First-principles data

crystal  symmetry  system  method  atomic volume [A^3/atom]  experiment
lithium tin oxide Li$_{2}$SnO$_{3}$  Cmc2$_{1}$  -  PBEsol  11.9  -
intermetallic Sr$_{2}$LaNi  P4mm  -  LDA  31.5  -
TiRh2Cu  P4/mmm  -  LDA  12.9  -
1T-VTe$_{2}$  P-3m1  -4.5% biaxial strain in the (0001) plane  LDA  23.4  unstrained VTe2 (C2/m): volume = 24.47 Å³/atom (diffraction)
copper nickel antimonide CuNiSb$_{2}$  P-3m1  -  vdW-DF3-opt2  18.3  volume = 18.26 Å³/atom (diffraction)
sodium beryllium phosphide NaBeP  P6$_{3}$/mmc  -  LDA  16.3  -
intermetallic Ag$_{5}$Au  Pmmm  -  BEEF-vdW  18.6  -
β-ZrSi  -  -  r2SCAN  17.6  volume = 17.49 Å³/atom (diffraction)
GaInS$_{2}$Se  Cmc2$_{1}$  -  SevenNet-0+D3(BJ) (machine-learned potential)  23.2  -
ordered Sn$_{0.5}$Ge$_{0.5}$S$_{2}$  P2$_{1}$  -  HSE06  27.9  -
intermetallic Ti$_{4}$In  Immm  -  HSE06  18.0  -
Ba4SeTe3  Cmmm  -  HSE06  41.9  -